First-principles data

With SCAN+rVV10, we obtain for SnSiO4 (P312) (-1.5% biaxial strain in the (0001) plane) an effective mass of electrons of 0.59 m0.
Calculations on Zr<sub>6</sub>CrAs<sub>2</sub> (No. 189) (at a pressure of 20 GPa) with r2SCAN meta-GGA yield a V/N of 17.3 Å3/atom.
Experimentally, unstrained BaZrN2 (P4/nmm) has a = 4.161, c = 8.392 Å (powder, diffraction). With HSE06 hybrid DFT, we obtain for BaZrN<sub>2</sub> (No. 129) (+1.5% strain applied along the [001] axis) a cell length a of 4.134 angstrom, a c lattice constant of 8.530 angstrom, a theoretical density of 5.846 g/cm³, a mean nearest-neighbour (NN) spacing of 2.247 angstrom, a shortest N–neighbor distance in the first coordination shell of 1.993 angstrom and a longest center-to-vertex distance in the N coordination polyhedron of 2.200 angstrom.
With HSE06 hybrid DFT, we obtain for MgGaScSe2STe (P1) (on the lattice of MgGaAlSe2STe) an effective mass of electrons of 0.54 m0.
With SevenNet-l3i5 (machine-learned potential), we obtain for Sc<sub>2</sub>AlCo<sub>3</sub> (No. 166) (at the lattice parameters of Sc<sub>2</sub>FeCo<sub>3</sub>) an isotropic shear modulus μ (Hill approximation) of 38.65 GPa, a Young's modulus (Voigt–Reuss–Hill average) of 107.1 GPa, an elastic stiffness coefficient c<sub>11</sub> of 224.8 GPa, an elastic stiffness coefficient c<sub>12</sub> of 124.4 GPa, an elastic stiffness coefficient c<sub>13</sub> of 124.3 GPa and an elastic stiffness coefficient c<sub>33</sub> of 212.2 GPa.
Calculations on W<sub>2</sub>MoS<sub>4</sub>Te<sub>2</sub> (No. 156) with rev-vdW-DF2 (remark: doubtful: the gap is so narrow that the bands may be crossed or inverted) yield a calculated E<sub>g</sub> (direct) of 0.570 eV.
Calculations on PtCoSn (C2/m) (on the lattice of PtCoGa) with PBEsol+DMFT yield a calculated band-gap energy of 0.00 eV.
Calculations on FeCo<sub>3</sub>Pd (No. 11) with MACE-MPA-0 (machine-learned potential) yield a minimum optical phonon frequency ω<sub>min</sub> at the Γ point (imaginary modes negative) of 108.3 cm-1.
Calculations on Mo2RhPt (Cmmm) (+4.5% shear strain between [100] and [010]) with SCAN+rVV10 yield a D(E) averaged from about 0.2 eV below to about 0.2 eV above E<sub>F</sub> of 0.603 states/eV per atom, an average Fermi velocity of 5.280 10⁵ m/s, a strain energy of 19.18 meV atom⁻¹ and a tangential stress of 9.370 GPa.
With DFT (PBEsol), we obtain for Hf2Pt6B (Fm-3m) a formation energy of -0.77 eV atom⁻¹.
With r2SCAN meta-GGA, we obtain for CaCrRh<sub>2</sub> (No. 123) a V/N of 16.4 Å3/atom.
With r2SCAN meta-GGA, we obtain for Sc<sub>2</sub>CrPt<sub>9</sub> (No. 123) a net magnetic moment μ of 0.24 μB per atom.
With DFT (PBEsol), we obtain for BaZrAs<sub>2</sub> (No. 194) a formation energy of -1.12 eV atom⁻¹.
Calculations on manganese(II) selenate (No. 63) (-2.25% isotropic strain within the (001) plane) with DFT (PBEsol) yield a net magnetic moment μ of 0.83 μB per atom.
Calculations on Mg<sub>6</sub>SiGe<sub>3</sub> (No. 38) with r2SCAN meta-GGA yield a cell length a of 4.036 angstrom, a b lattice parameter of 9.842 angstrom, a c lattice constant of 9.813 angstrom, a theoretical density of 3.338 g/cm³ and a mean nearest-neighbour (NN) spacing of 2.651 angstrom.
With r2SCAN meta-GGA, we obtain for HfFe<sub>2</sub>Al (No. 225) (remark: doubtful: the run may have ended in a false, metastable or unconverged electronic or spin state) a D(E) averaged from about 0.2 eV below to about 0.2 eV above E<sub>F</sub> of 1.173 states/eV per atom, an average Fermi velocity of 2.356 10⁵ m/s, a spin polarization around the Fermi energy of -54.48 % and a maximum local spin moment of 2.451 μB.
With PBEsol+D3, we obtain for HZn<sub>2</sub>PS<sub>5</sub> (No. 2) a m<sub>h</sub>* (harmonic average over directions) of 1.234 m0.
With GFN1-xTB (tight binding), we obtain for GeSi4C2 (R3m) a D(E) averaged from about 0.4 eV below to about 0.4 eV above E<sub>F</sub> of 0.180 states/eV per atom.
With LAK, we obtain for AlIn<sub>3</sub>N<sub>3</sub>As (No. 6) a D(E) averaged from about 0.2 eV below to about 0.2 eV above E<sub>F</sub> of 0.085 states/eV per atom.
With optB88-vdW, we obtain for ScSiO (No. 166) (remark: doubtful: the gap is so narrow that the bands may be inverted) an effective mass of electrons of 0.77 m0.
With PET-MAD-S 1.6 (machine-learned potential), we obtain for TaMo<sub>3</sub>Ru<sub>10</sub>Co<sub>2</sub> (No. 139) (at a pressure of 5 GPa) a V/N of 13.5 Å3/atom.
Calculations on Y<sub>4</sub>AuAsSe<sub>2</sub> (No. 10) with r2SCAN meta-GGA yield a V/N of 24.7 Å3/atom.
With optB86b-vdW, we obtain for Ca<sub>2</sub>NiO<sub>3</sub>Br (No. 129) a net magnetic moment μ of 0.13 μB per atom.
Calculations on Fe4Co5 (I4/mmm) with MACE-MPA-0 (machine-learned potential) yield an elastic stiffness coefficient c<sub>44</sub> of 132.5 GPa, a VRH Poisson's ratio of 0.316, a polycrystalline longitudinal sound velocity of 6.280 km s⁻¹, a transverse wave speed c<sub>T</sub> in a polycrystalline solid of 3.258 km s⁻¹ and a θ<sub>D</sub>^el of 479.4 K.